Crystal	Symmetry	System	Functional	Average volume per atom [Å^3/atom]	measured
Sr2ZrSnO6	P4/mmm	-	rigid-ion Morse (force field)	14	-
Ga2SbAs	P-4m2	2 + 2 superlattice	PET-MAD-S 1.6 (machine-learned potential)	26	-
CsNaAu2	P4/mmm	-	LDA	26	-
Ta3Ti3BSi2	P31m	2 + 2 superlattice	PET-OMAD-S (machine-learned potential)	15	-
In2Al2SbAsP2	Pmm2	2/2 superlattice	PBEsol	25	-
V2TaNbO8	P-4m2	2/2 superlattice	CHGNet 0.3.0 (machine-learned potential)	13	-
rhombohedral Bi	R-3m	-	PBE	37	volume = 35.38 Å³/atom (diffraction)
RuOs	P-6m2	3/3 superlattice	PBEsol	14	-
ZrVSiGe	Pmm2	-	LDA	16	-
SbNbC2	P63mc	-	PBE+D3(BJ)	17	-
In3GaAs4	R3m	-	PBE+D3(BJ)	28	-
Ti2NiCu	P4/nmm	-	PBE	14	-
Ge4S4Se3Te	P3m1	-	LDA	21	-
GeSi2	I41/amd	-	GFN1-xTB (tight binding)	23	-
3R-MoSSe	R3m	-	PBE+D3(BJ)	18	-
antifluorite Mg2Si	-	-	PBE	22	volume = 21.22 Å³/atom (diffraction)